Simulation summary

According to DFT (r2SCAN), CoNiO₂ in R-3m, rhombohedral (+1.2% biaxial strain in the (0001) plane) has a calculated E_gap of 0.0 eV. According to DFT (r2SCAN), NbNi₂ in Cmcm, orthorhombic has a DOS near E_F (about ±0.4 eV) of 0.585 states/eV per atom. At the DFT (r2SCAN) level, K₃SSc₃Se₂Te₃ in Cm, monoclinic (+1.6% uniaxial strain along [100], other dimensions held) shows a lowest optical-branch frequency at the BZ center (negative for an imaginary mode) of 85.16 cm^-1, a direction-averaged optical dielectric constant of 6.513 and a directionally averaged long-wavelength refractive index of 2.552. According to DFT (PBEsol), AgInZr in P6₃/mmc, hexagonal has a basal-plane resistivity scaling figure of merit (ρ_0λ) of 33.38 10⁻¹⁶ Ω m², a c-axis resistivity–mean free path product of 4.970 10⁻¹⁶ Ω m², a ν_H of 0.282, an aggregate compressional wave velocity V_P of 4.608 km s⁻¹, a polycrystalline transverse sound velocity of 2.540 km s⁻¹ and a Debye temperature Θ_D from the average sound velocity of 311.6 K. At the AM05 level, Ca3AlO in Pm-3m shows a lowest optical-branch frequency at the BZ center (negative for an imaginary mode) of 147.1 cm^-1. According to DFT (r2SCAN), Mg₂SSe in I-42d, tetragonal has a D_calc of 2.726 g/cm^3, an average nearest-neighbor distance of 2.483 Å, a lattice constant a of 5.798 Å, a lattice parameter c of 11.57 Å and a shortest Mg–X distance (X any atom) of 2.456 Å. According to DFT (r2SCAN), Ga₂N₂NbZr₃ in P3m1, trigonal (on the lattice of Ti3NbGa2N2) has a DOS near E_F (about ±0.2 eV) of 0.394 states/eV per atom. According to rev-vdW-DF2, Al₃Ru in P4/nmm, tetragonal has a calculated E_gap of 0.0 eV. At the AM05+SOC level, AgCu in Pm-3m shows a DOS near E_F (about ±0.2 eV) of 0.293 states/eV per atom and an average Fermi velocity of 12.30 10⁵ m/s. According to WC, Sn3PbS3Se in Pmmm (remark: doubtful: it includes the strain energy of another functional's geometry) has an E_mix (ref. Pb₄S₃Se and Sn₄S₃Se, both Pmmm) of -0.317 meV/atom. At the DFT (PBEsol) level, CoMg₄ in I4/m, tetragonal shows an E_form of 0.1 eV per atom. At the DFT (r2SCAN) level, La3YSc4Sb4 in I4mm (+5.4% shear strain between [001] and [100]) (remark: without LO-TO splitting) shows a highest Γ-point phonon frequency of 238 cm^-1. According to PET-OMat-S (machine-learned potential), TiNi2Al in Fm-3m (remark: without LO-TO splitting) has a highest Γ-point phonon frequency of 316 cm^-1. At the GW (G0W0@r2SCAN) level, CrCu₂InO₄ in C2/m, monoclinic (remark: not the ground state) shows a calculated E_gap of 1.9 eV. In the lab, InS (Pnnm) shows a volume of 23.29 Å³/atom (diffraction). According to PET-MAD-S 1.6 (machine-learned potential), orthorhombic InS has an average volume per atom of 25 Å³/atom. Experiment gives NbSe2 (trigonal prismatic polymorph) a band gap of 0 eV (a metal, no gap). According to MN12-SX, 1T-NbSe₂ has a calculated E_gap of 0.0 eV. According to DFT (r2SCAN), KS₂Y in R-3m, rhombohedral (+1% biaxial strain in the (11-20) plane) has a lowest optical-branch frequency at the BZ center (negative for an imaginary mode) of 100.8 cm^-1, a direction-averaged optical dielectric constant of 4.389 and a directionally averaged long-wavelength refractive index of 2.095. At the PET-OMat-S (machine-learned potential) level, AlAuTi in P6₃/mmc, hexagonal shows an E_form of -0.5 eV per atom. According to DFT (r2SCAN), L12 GaNi₃ has a DOS near E_F (about ±0.4 eV) of 0.657 states/eV per atom, a spin polarization near the Fermi level of -51.56 %, an ω_max(Γ) of the simulation cell of 295.2 cm^-1 and a maximum site-projected spin moment of 0.361 μ_B. At the DFT (PBEsol) level, WAu3 in Pmmm (on the lattice of WPt3) shows a calculated E_gap of 0.0 eV. According to vdW-DF2, Hf₂SSe₅Sn in P3m1, trigonal has an electron band mass of 0.55 m₀. According to r2SCAN+D3(BJ), AuC₄N₃ in Ima2, orthorhombic (remark: doubtful: it relaxed to a cell whose proportions differ from the given one's by over 8%) has an electron band mass of 2.43 m₀. According to vdW-DF-C09, CdPbS2 in R3m (on the lattice of CdHgS2) has a calculated E_gap of 0.8 eV. At the hybrid DFT (HSE06) level, InLaO₃ in P2₁/m, monoclinic shows a calculated direct gap E_g,dir of 4.201 eV. According to SevenNet-0 (machine-learned potential), Ta₃Ti₂ in C2/m, monoclinic has an E_form of 0.0 eV per atom. At the DFT-LDA level, MgO₂Zn in P4/nmm, tetragonal (at 8 GPa) shows an average volume per atom of 9 Å³/atom. At the DFT (PBEsol) level, Ca2AuCuP2 in P-6m2 shows a bulk modulus K of 79 GPa. At the DFT (r2SCAN) level, Be₂Cd₂Se₃Te in Pm, monoclinic shows a mean distance between the beryllium site and the 4 closest atoms of 2.387 Å. At the DFT (PBEsol) level, AlGaIn₃P₅ in Imm2, orthorhombic (remark: without LO-TO splitting) shows a highest Γ-point phonon frequency of 419 cm^-1. At the PET-OMAD-S (machine-learned potential) level, rock-salt SeSn in Fm-3m, cubic (+2.4% uniaxial strain along [110]) (remark: without LO-TO splitting) shows a highest Γ-point phonon frequency of 41 cm^-1. According to r2SCAN+D4, Al₂AsIn₃P₄ in R3m, rhombohedral has an E_form of -0.5 eV per atom. At the PET-OMAD-S (machine-learned potential) level, kesterite Ag₂S₄SiZn (remark: without LO-TO splitting) shows a highest Γ-point phonon frequency of 482 cm^-1.